Computed values

formula  space group  case  theory  result  experiment
Sc₂NF₃  Pn-3m  -  GW (G0W0 from r2SCAN)  calculated bandgap 3.41 eV  -
Na3PO4  R3c  element: Na, temperature: 800, vacancies: 2  PET-MAD, by classical dynamics  activation energy of sodium self-diffusion with 2% vacancies on the sodium sublattice from molecular dynamics with a universal machine-learning interatomic potential 0.46 eV  -
Nb4Pt4Ga4H  Cmm2  no spin  r2SCAN  E_form -0.56 eV atom⁻¹  -
Ge₃O₅F₂  Immm  -  r2SCAN+rVV10  magnetic moment per atom 0.00 μB per atom  -
SnHfRh₂(112)  I4/mmm  -  RPBE  RPBE ΔE_ads(*C) 3.10 eV  -
LuAcSi  I4/mmm  -  r2SCAN+rVV10  maximum local moment m_max 0.18 μ_B; magnetization 0.00 T; unsigned degree of spin polarisation at EF 0.0 %; energy gain of the FM state over the most stable alternative spin configuration -5 meV per magnetic atom  -
SiO₂  P3₁21  -  r2SCAN+rVV10  calculated Eg (direct) 6.87 eV  SiO2 (P42/mnm): optical gap = 8.75 eV (single crystal, 290 K, optical absorption threshold)
GaAs with 1×10¹³ cm⁻³ Si at −0.31% strain  -  -  effective-mass theory with HSE06 parameters and dopant level  binding energy (BE) 26.4 meV; root-mean-square radius 3.72 nm  -
1T-ZrTe₂  P-3m1  -  PBE  E_form -0.89 eV atom⁻¹  formation enthalpy = -294.1 kJ/mol (powder, 298.15 K, fluorine combustion calorimetry)
Al₄Cu₇Zr₂Y₂  Cmm2  helium interstitial  r2SCAN  Eb of one added He atom -1.35 eV; volume change on inserting one He atom 3.9 Å3; M_tot(host cell + one He atom) − M_tot(host cell) 0.00 μ_B  -
hexagonal GaInO₃  P6₃/mmc  -  r2SCAN+rVV10  E_form -2.03 eV atom⁻¹  -
Zn₃PbLi₂Cl₁₂  P2/m  -  HSE06  calculated bandgap 2.28 eV  -